Calculated properties

compound; space group; method; volume [Å³/atom]; experiment
Bi₂Mg₂La; No. 63; r²SCAN+rVV10; 28.3; -
K3Sn(HF2)F6; C2/c; r²SCAN; 16.1; volume = 16.17 Å³/atom (diffraction)
NpK₃Cl₇; No. 8; r²SCAN+rVV10; 31.3; -
HoTl₃Sb₂S₆; No. 12; r²SCAN+rVV10; 25.5; -
ScGdSb; No. 129; r²SCAN+rVV10; 25.9; -
Co₃TiP₂; No. 12; r²SCAN; 11.5; -
Cu₆Rh₂Ni; No. 2; r²SCAN; 11.9; -
Ca₆Ge₂ON; No. 225; r²SCAN; 21.4; -
Rh₇Y₃As₄; No. 12; r²SCAN; 16.8; -
CeNi2P2; I4/mmm; r²SCAN; 14.8; -
Sn₃Au₂Ag; No. 62; r²SCAN; 22.4; -
CeLi₄O₄; No. 63; r²SCAN; 10.7; -